anti-NiAs-type chromium monohydride by r²SCAN0 -> isotropic shear modulus 67.6 GPa, isotropic Young's modulus 162 GPa, isotropic Poisson's ratio 0.201, elastic constant C11 202 GPa, elastic constant C12 52.2 GPa, elastic constant C13 38.5 GPa
carbon [Fd-3m, #227] by r2SCAN -> isotropic shear modulus 548 GPa, isotropic Young's modulus 1171 GPa, isotropic Poisson's ratio 0.0673, elastic constant C11 1112 GPa, elastic constant C12 120 GPa, elastic constant C13 120 GPa; vs lab value: shear modulus = 533.4 GPa (diamond), Young's modulus = 1000 GPa (diamond, type IIa), Poisson's ratio = 0.068 (diamond, isotropic-solid value), C11 = 1040 GPa (diamond, single crystal, 298 K), C12 = 124 GPa (single crystal, 300 K)